PBEsol gives tetragonal InBN$_{2}$ (space group P$\bar{4}$m2) (remark: without LO-TO splitting) a highest optical phonon frequency at Γ of 881 cm-1. PBEsol gives wurtzite AlN (space group P6$_{3}$mc) (remark: without LO-TO splitting) a highest optical phonon frequency at Γ of 716 cm-1. Experimentally, AlN (F-43m) has a highest zone-centre phonon of 646 cm⁻¹ (film, infrared spectroscopic ellipsometry).